First-principles data

compound; space group; system; experimental value; functional; remark; result
LaIrSn2; Cmcm; -; -; optB86b-vdW; -; calculated band gap 0.00 eV
Ir₂NiCuAl₆; No. 38; under an applied pressure of 2.5 GPa; -; WC; -; calculated band gap 0.00 eV
LaMn₂; No. 227; -; -; HISS; "not the ground state; doubtful"; volume 26.9 Å³ per atom
ThSi2-type YSi2; I41/amd; +2.4% biaxial strain in the (001) plane; unstrained YSi2 (P6/mmm): volume 17.71 Å³/atom (diffraction); r2SCAN+D3(BJ); -; volume 19.0 Å³ per atom
K₂CdGeTe₄; No. 121; -; -; HSE06; -; "calculated smallest direct gap 1.499 eV; hole mass (harmonic mean over directions) 0.647 m_e"
Ni2GeS4; Fd-3m; +3% biaxial strain in the (001) plane; -; PBEsol+DMFT; -; "largest lasting moment of a d shell in the paramagnet 0.533 μB; largest instantaneous moment of a d shell 1.173 μB; mass enhancement of the quasiparticles 1.984"
α-Na₂UO₄; -; +4.5% [010]/[100] shear strain; -; r2SCAN+D4; -; hole mass (harmonic mean over directions) 3.345 m_e
MnCo₇; No. 225; (001) in-plane biaxial strain of +2%; -; GGA-PBEsol; -; net magnetic moment 1.53 μB per atom
Cs₂RhF₆; No. 164; -; -; SevenNet-l3i5 (machine-learned potential); -; "shear modulus (Hill average) 6.11 GPa; Young's modulus (Hill average) 16.20 GPa; elastic constant C11 31.62 GPa; elastic constant C12 14.27 GPa; elastic constant C13 8.81 GPa; elastic constant C33 19.24 GPa"
TaW₂SnS₈; No. 156; -; -; r2SCAN+rVV10; -; density of states within about 0.4 eV of the Fermi level 0.204 states/eV per atom
Mg₄ZnSeTe₄; No. 8; (001) in-plane biaxial strain of +1.5%; -; GGA-PBEsol; -; volume 31.1 Å³ per atom
ordered GeS₀.₅Se₀.₅; No. 160; -; -; rVV10; -; formation energy -0.30 eV per atom
Mg₂HfTiN₄; No. 2; P1̄ configuration; -; HSE06; doubtful: the cells may differ in a second way, such as a distortion that only some of them made, so their differences needn't come from the stated change; mean distance to the nearest neighbour 2.128 Å
Ti₂V₂C₃; No. 160; under an applied pressure of 3 GPa; -; GGA-PBEsol; -; density of states within about 0.2 eV of the Fermi level 0.480 states/eV per atom
dolomite-type MgCdC₂O₆; -; -; -; MACE-MPA-0 (machine-learned potential); -; bulk modulus 101 GPa
Sc5Fe4Ga; P4/mmm; -; -; PBEsol+DMFT; -; calculated band gap 0.00 eV